Calculated properties

Calculations on ordered In₀.₅Ga₀.₅Te₀.₅Se₀.₅ (space group P2/m) with r²SCAN yield an atomic volume of 26 Å3/atom.

With PET-MAD-S 1.6 (machine-learned potential), we obtain for ordered Ta₀.₅Nb₀.₅ZrSi₂ (space group Pmmm) an atomic volume of 17 Å3/atom.

Calculations on Zn₆VNb (space group P4/mmm) (+1.5% biaxial strain in the (001) plane) with PBE yield an atomic volume of 15 Å3/atom.

Calculations on ordered Sn₀.₂₅Ge₀.₂₅Si₀.₅O₂ (space group C2) (+1.6% uniaxial strain along [100]) with r2SCAN+rVV10 yield an atomic volume of 14 Å3/atom.

With PBE, we obtain for ordered Hf₀.₅Ti₀.₅Si₂ (space group F222) an atomic volume of 15 Å3/atom.

With PET-OMAD-S (machine-learned potential), we obtain for VTaO₅ (space group Pm) an atomic volume of 12 Å3/atom. In the lab, VTaO5 (Pnma) shows a volume of 16.19 Å³/atom (diffraction).

Calculations on Ga3B3N5As (space group P3m1) with r2SCAN+rVV10 yield an atomic volume of 10 Å3/atom.

With PBE, we obtain for Ge₃Pb₂C₃ (space group P3m1) an atomic volume of 18 Å3/atom.

With PET-OMat-S (machine-learned potential), we obtain for ordered Sr₀.₅Ca₀.₅RuO₃ (space group I4̄2m) (+1.5% uniaxial strain along [110]) an atomic volume of 12 Å3/atom.

Calculations on LiF₂H (space group R3̄m) with PBE+D3(BJ) yield an atomic volume of 9 Å3/atom.

Calculations on zinc blende indium monoantimonide (space group F4̄3m) with PBEsol yield an atomic volume of 35 Å3/atom. When it is measured, the volume is 34.12 Å³/atom (diffraction).

Calculations on Ti₂Zr₃HfN₆ (space group Amm2) (-1.5% biaxial strain in the (001) plane) with PBE yield an atomic volume of 11 Å3/atom.